Compound; Space group; Case; observed; Theory; Remark; Result
HgF₂; P4₂/mnm; -; -; PBE+D3(BJ); doubtful; "c-axis lattice parameter 4.135 Å; mean nearest-neighbour distance 2.090 Å"
Zn3InAlO6; R3m; -3.6% uniaxial strain along [1-100]; -; PBEsol; -; "c-axis lattice parameter 41.67 Å; mass density 5.768 g/cc; mean nearest-neighbour distance 1.946 Å; shortest O–X distance (X in the first shell) 1.850 Å; distance from O to its farthest first-shell neighbor 2.186 Å; mean lateral strain ε_lat 1.250 %"
RuNi; P4/mmm; -1.5% strain applied along the [100] axis; -; PBEsol; -; "c-axis lattice parameter 3.655 Å; mass density 11.19 g/cc; mean nearest-neighbour distance 2.523 Å; shortest Ni–X distance (X in the first shell) 2.523 Å; distance from Ni to its farthest first-shell neighbor 2.571 Å; mean lateral strain ε_lat 0.523 %"
Pb₂SbNbO₆; Amm2; -; -; PBE; doubtful; c-axis lattice parameter 7.624 Å
AgHF₂; R3̄m; -; -; PBEsol; doubtful; c-axis lattice parameter 14.05 Å
AlBN2; P-4m2; +2% biaxial strain in the (100) plane; -; PBE; -; "c-axis lattice parameter 4.224 Å; mass density 3.226 g/cc; mean nearest-neighbour distance 1.715 Å; shortest N–X distance (X in the first shell) 1.655 Å; distance from N to its farthest first-shell neighbor 1.881 Å; ε⊥ (normal to the (100) plane) -0.667 %"
LuH₃O₃; P6₃; (112̄0)-plane biaxial strain: +3%; -; PBEsol; -; "c-axis lattice parameter 3.523 Å; mass density 6.481 g/cc; mean nearest-neighbour distance 1.172 Å; shortest Lu–X distance (X in the first shell) 2.325 Å; distance from Lu to its farthest first-shell neighbor 2.826 Å; ε⊥ (normal to the (112̄0) plane) -2.517 %"
PbFCl-type SrFCl; -; +3% strain applied along the [100] axis; unstrained SrFCl (PbFCl type, P4/nmm): c = 6.958 Å; PBEsol; -; "c-axis lattice parameter 6.815 Å; mass density 4.022 g/cc; mean nearest-neighbour distance 2.648 Å; shortest Cl–X distance (X in the first shell) 3.022 Å; distance from Cl to its farthest first-shell neighbor 3.534 Å; mean lateral strain ε_lat -0.825 %"
HfTi₄N₅; I4/m; -1.6% strain applied along the [100] axis; -; PBE; -; "c-axis lattice parameter 4.339 Å; mass density 7.316 g/cc; mean nearest-neighbour distance 2.102 Å; shortest N–X distance (X in the first shell) 2.073 Å; distance from N to its farthest first-shell neighbor 2.192 Å; mean lateral strain ε_lat 0.330 %"
famatinite Cu3SbS4; I-42m; -1.5% biaxial strain in the (100) plane; unstrained Cu3SbS4 (famatinite, I-42m): a = 5.38, c = 10.76 Å, density 4.66 g/cm³ (calculated from X-ray cell); r2SCAN; -; "c-axis lattice parameter 10.58 Å; mass density 4.777 g/cc; mean nearest-neighbour distance 2.297 Å; shortest S–X distance (X in the first shell) 2.276 Å; distance from S to its farthest first-shell neighbor 2.432 Å; ε⊥ (normal to the (100) plane) 1.910 %"
Sn₃CuO₄; P4mm; (100)-plane biaxial strain: -0.8%; -; PBE+D3(BJ); -; "c-axis lattice parameter 4.599 Å; mass density 6.003 g/cc; mean nearest-neighbour distance 2.062 Å; shortest Cu–X distance (X in the first shell) 1.959 Å; distance from Cu to its farthest first-shell neighbor 1.959 Å; ε⊥ (normal to the (100) plane) 0.169 %"
chalcopyrite AgGaSe₂; -; -0.8% strain applied along the [100] axis; "unstrained AgGaSe2 (I-42d): a = 5.988, c = 10.884 Å; unstrained AgGaSe2 (chalcopyrite, I-42d): density 5.84 g/cm³ (X-ray)"; PBEsol; -; "c-axis lattice parameter 11.19 Å; mass density 5.703 g/cc; mean nearest-neighbour distance 2.476 Å; shortest Ga–X distance (X in the first shell) 2.435 Å; distance from Ga to its farthest first-shell neighbor 2.437 Å; mean lateral strain ε_lat 0.329 %"
Sr₂TiNbO₆; P4/mmm; -1.5% strain applied along the [100] axis; -; PBEsol; -; "c-axis lattice parameter 7.948 Å; mass density 5.558 g/cc; mean nearest-neighbour distance 2.112 Å; shortest Ti–X distance (X in the first shell) 1.950 Å; distance from Ti to its farthest first-shell neighbor 1.986 Å; mean lateral strain ε_lat 0.318 %"
alpha-YbH₂; -; +1% strain applied along the [100] axis; "YbH2 (Pnma): a = 5.875, b = 3.565, c = 6.781 Å (diffraction, on the paper's own axes); unstrained YbH2 (orthorhombic, Pnma): density 8.09 g/cm³"; PBEsol; -; "c-axis lattice parameter 6.551 Å; mass density 9.001 g/cc; mean nearest-neighbour distance 2.235 Å; shortest Yb–X distance (X in the first shell) 2.172 Å; distance from Yb to its farthest first-shell neighbor 2.498 Å; mean lateral strain ε_lat -0.195 %"
Pb₂HfZrO₆; P4mm; (100)-plane biaxial strain: +1%; -; PBEsol; -; "c-axis lattice parameter 17.05 Å; mass density 8.965 g/cc; mean nearest-neighbour distance 2.134 Å; shortest Pb–X distance (X in the first shell) 2.540 Å; distance from Pb to its farthest first-shell neighbor 2.559 Å; ε⊥ (normal to the (100) plane) -0.647 %"
CeZn₅; P6/mmm; (112̄0)-plane biaxial strain: -1.2%; unstrained CeZn5 (P6/mmm): a = 5.43, c = 4.28 Å (diffraction); PBEsol; -; "c-axis lattice parameter 4.129 Å; mass density 7.833 g/cc; mean nearest-neighbour distance 2.632 Å; shortest Ce–X distance (X in the first shell) 3.018 Å; distance from Ce to its farthest first-shell neighbor 3.369 Å; ε⊥ (normal to the (112̄0) plane) 1.181 %"